When intermetallic YGa2 (space group P6/mmm) (-3% axial strain in the [0001] direction) is calculated with r2SCAN, the volume is 20.3 Å³ per atom. In the lab, unstrained YGa2 (P6/mmm) shows a volume of 21.10 Å³/atom (diffraction).
We ran SevenNet-0 (machine-learned potential) on barium zirconium ruthenium oxide (Ba2ZrRuO6) (space group Fm-3m) (under biaxial strain of -1% in the (001) plane) and found that its volume is 14.2 Å³ per atom.
When ordered In0.5Ga0.5Se0.25Te0.75 (space group Fmm2) (under biaxial strain of -0.75% in the (001) plane) is calculated with SCAN, the calculated band gap is 0.00 eV.
We ran SevenNet-l3i5 (machine-learned potential) on ruthenium cobalt nickel germanide (RuCoNiGe6) (space group P3m1) and found that its volume is 15.7 Å³ per atom.
We ran EAM (force field) on intermetallic Ti2MoCu3 (space group P3m1) (remark: doubtful: it relaxed to a cell whose proportions differ from the given one's by over 8%) and found that its lowest optical phonon at the zone centre (negative if imaginary) is 49.48 cm⁻¹.
We ran r2SCAN+rVV10 on intermetallic PdNi6Cu2Sn3 (space group P-3m1) and found that its volume is 13.1 Å³ per atom.
We ran HSE06@PBE on bismuth aluminum oxide (BiAlO3) (space group R32) and found that its calculated smallest direct gap is 2.140 eV.
When lithium vanadium oxide (LiV8O13) (space group P1) is calculated with PBE+U, the lattice constant a is 6.559 Å, the lattice constant b is 6.621 Å and the lattice constant c is 6.638 Å.